Calculated properties

compound  space group  system  theory  remark  result  experiment
Tl7Sn3  C2/m  -  SevenNet-0 (machine-learned potential)  doubtful: it relaxed to a cell whose proportions differ from the given one's by over 8%  VRH shear modulus G 3.96 GPa; polycrystalline Young's modulus (Hill) 11.36 GPa; νH 0.434; polycrystalline longitudinal sound velocity 1.873 km s⁻¹; transverse wave speed cT in a polycrystalline solid 0.641 km s⁻¹; Debye temperature from elastic constants 69.25 K  -
KLuS2  R-3m  -  r²SCAN  -  frequency of the lowest Γ-point optical mode (negative values denote imaginary frequencies) 109.3 1/cm; lattice thermal conductivity (κxx + κyy + κzz)/3 at 300 K 5.134 W/mK; phonon thermal conductivity perpendicular to the c-axis at 300 K 6.257 W/mK; lattice contribution to the c-axis thermal conductivity at 300 K 2.888 W/mK; average lattice thermal conductivity of the isotopically pure crystal at 300 K 5.162 W/mK  -
CoCuAl  I4mm  uniaxial strain ∥ [110]: -2.4%  HISS  -  near-Fermi-level density of states (DOS, window half-width ≈ 0.2 eV) 0.266 states/eV per atom; mean Fermi velocity ⟨vF⟩ 7.799 10⁵ m/s  -
LiNbO3-type MgTiO3  -  uniaxial strain ∥ [0001]: -0.5%  r²SCAN  -  mean atomic volume 10.1 Å³ per atom  unstrained MgTiO3 (R-3): volume = 10.26 Å³/atom (diffraction)
CsLuO2  P6_3/mmc  in the RbLuO2 lattice  r²SCAN  -  calculated energy gap 3.00 eV  -
AlCoRhNi  Pmmm  -  HISS  doubtful: it relaxed to a cell whose proportions differ from the given one's by over 8%  near-Fermi-level density of states (DOS, window half-width ≈ 0.2 eV) 0.247 states/eV per atom; spin polarisation near the Fermi level -34.40 %; VRH shear modulus G 70.28 GPa; polycrystalline Young's modulus (Hill) 184.6 GPa; largest local spin magnetic moment μ_spin 2.102 μ_B; νH 0.313  -
ErCoCu  Imma  -  PET-OMat-S (machine-learned potential)  -  ΔHf -0.21 eV/atom  -
YAgS2  C2/m  -  r2SCAN0  -  calculated energy gap 4.00 eV  -
Al  Cmcm  -  rev-vdW-DF2  -  calculated energy gap 0.00 eV  Al (phase not stated): band gap = 0 eV (a metal, no gap)
MoPt2-type CrNi2  -  -  r2SCAN-L  -  ΔHf 0.03 eV/atom  -
TiSiC2  P3m1  under 12 GPa  HSE06  -  calculated direct band gap 1.643 eV  -
Li2ZnPbO4  I-42m  -  r²SCAN  -  average electron effective mass 0.29 m_e  -
La2CoRh2Ni  C2/m  -  TM  -  near-Fermi-level density of states (DOS, window half-width ≈ 0.2 eV) 0.771 states/eV per atom  -
cinnabar CdTe  P3121  -  LDA  -  mean atomic volume 29.5 Å³ per atom  CdTe (F-43m): volume = 34.01 Å³/atom (diffraction)
Pb4CdSTe4  R3m  -  HSE03  -  calculated direct band gap 0.902 eV  -
Ti2CSi MAX phase  -  +1.5% (0001) biaxial strain  SCAN  -  energy difference ΔE with respect to the unstrained lattice 6.059 meV per atom; mean in-plane normal stress in the tension-positive convention 4.786 GPa  -